Calculated properties

[GGA-PBEsol] L12 Ni3Fe in Pm-3m: DOS within ~0.2 eV of EF = 0.757 states/eV per atom, mean carrier speed at the Fermi energy = 2.875 10⁵ m/s, degree of spin polarisation around EF = -58.88 %, largest atomic spin magnetic moment = 2.828 Bohr magnetons, total-energy difference E − E_R-3m = -73.36 meV/atom [measured: ordered moment 2.75 μB (for Fe, neutron diffraction)]
[GGA-PBE] MoReS2Se2, sheet: DOS within ~0.2 eV of EF = 0.515 states/eV per atom